Calculated properties

With r²SCAN, we obtain for monoclinic Ta$_2$VC$_3$ [C2/m, No. 12] (ordered C2/m structure) a mean atomic volume of 10.5 Å³/atom.
Calculations on trigonal ordered Sn$_{0.0625}$Ge$_{0.5625}$Si$_{0.375}$ [P3m1, No. 156] with PET-MAD-S 1.6 (machine-learned potential) yield a mean atomic volume of 22.4 Å³/atom.
As measured, VO2 (P21/c) at ambient pressure has a volume of 9.84 Å³/atom (diffraction). With CHGNet 0.3.0 (machine-learned potential), we obtain for tetragonal VO$_2$ (vanadium dioxide) [I4$_1$/amd, No. 141] (pressure: 3 GPa) a mean atomic volume of 11.2 Å³/atom.
Calculations on hexagonal Au$_2$Cu [P6$_3$/mmc, No. 194] with PET-OMat-S (machine-learned potential) yield a mean atomic volume of 16.1 Å³/atom.